formula; symmetry; system; theory; remark; result; measured
Zn2TaN3; P31m, trigonal; -; HSE06; -; calculated E_gap 2.77 eV; Zn2TaN3 (alloy, P63mc): band gap 2.4 eV (film, UV-Vis absorption)
FeSi-type osmium monosilicide; P2_13, cubic; -; HSE06; -; total magnetic moment per atom 0.00 μB/atom; -
Ag6Zn7(0001) surface; R-3m, rhombohedral; -; r2SCAN; -; surface energy 1.06 J/m^2; -
NaInSe2; R-3m; -; a photodiode's simulation (drift-diffusion, with HSE06's gap and carriers and r2SCAN+rVV10's spectrum); for evenly absorbed light, since the calculation absorbs none; "photodiode f_3dB 1.30 GHz; photodiode saturation current density 308.5 A/cm²"; -
Sb16Se21S3; P-1; -; an independent-particle absorption spectrum (r2SCAN, shifted to HSE06's gap); -; "calculated optical absorption edge minus bandgap 0.07 eV; birefringence at 589 nm 1.669; refractive index n (λ = 589 nm) 5.39"; -
CaMn2Bi2; P-3m1; (10-11) surface; r2SCAN; -; surface energy 0.42 J/m^2; -
PdSO4 (palladium sulfate); C2/c, monoclinic; -; r2SCAN; -; bulk modulus B_0 26 GPa; -
HfFe2Si2(100) surface; Pbcm, orthorhombic; -; r2SCAN; -; surface energy 2.12 J/m^2; -